With PBEsol, we obtain for AuAsO4 (C2/c) (remark: doubtful: it relaxed to a cell whose proportions differ from the given one's by over 8%) a B0 of 26 GPa.

With PBEsol, we obtain for CoPt2Pd (R-3m) a B0 of 248 GPa.

With MEAM (force field), we obtain for Pt3Ni4 (R-3m) a B0 of 226 GPa.

With HSE06, we obtain for CsKPdH6 (F-43m) a B0 of 14 GPa.

With r2SCAN, we obtain for Ta6RhNi (Pm-3) a B0 of 226 GPa.

With MACE-MPA-0 (machine-learned potential), we obtain for Rb5AuO2Te (P4/mmm) a B0 of 21 GPa.

With PBEsol, we obtain for Ni2As (Fm-3m) a B0 of 172 GPa.

Calculations on Hf3PtSe8 (C2/m) with PET-OMAD-S+D3(BJ) (machine-learned potential) yield a B0 of 41 GPa.

Calculations on In4Al2P3Sb2As (R3) with PET-OMAD-S (machine-learned potential) yield a B0 of 56 GPa.

With PBEsol, we obtain for NiVO4 (C2/c) a B0 of 95 GPa.

With PBEsol, we obtain for V2W4CN5 (P3m1) a B0 of 384 GPa.

With PET-MAD-S 1.6 (machine-learned potential), we obtain for MgLuScB6 (P-6m2) a B0 of 146 GPa.

With r2SCAN, we obtain for Ti2Cu3Si (P63/mmc) a B0 of 160 GPa.

With AM05, we obtain for BaS (F-43m) a B0 of 30 GPa. In the lab, BaS (Fm-3m) shows a bulk modulus of 55.1 GPa (high-pressure X-ray diffraction).

Calculations on MnFe4Ni (Amm2) with PET-OMat-S (machine-learned potential) yield a B0 of 118 GPa.

With MACE-MPA-0 (machine-learned potential), we obtain for FeCo4PdPt5Cu (Pm) a B0 of 212 GPa.

Calculations on MgGa5O8 (F-43m) with SevenNet-0 (machine-learned potential) yield a B0 of 155 GPa.

With PET-OMat-S (machine-learned potential), we obtain for Sr2Pd3ZnAl2Ga2 (I212121) a B0 of 70 GPa.

Calculations on Ta6Al7 (R-3m) with PBEsol yield a B0 of 168 GPa.

With MACE-MPA-0 (machine-learned potential), we obtain for Cu8Zn2GaGe (P-1) a B0 of 116 GPa.

Calculations on Ba6CaMg (I4/mmm) with MACE-MPA-0 (machine-learned potential) yield a B0 of 11 GPa.

Calculations on HfMoN2 (P-6m2) with PBEsol yield a B0 of 259 GPa.

Calculations on BiGaO3 (Pmc21) with MACE-MPA-0+D3(BJ) (machine-learned potential) yield a B0 of 92 GPa.

With SevenNet-0 (machine-learned potential), we obtain for Y2RuNi (P4/mmm) a B0 of 106 GPa.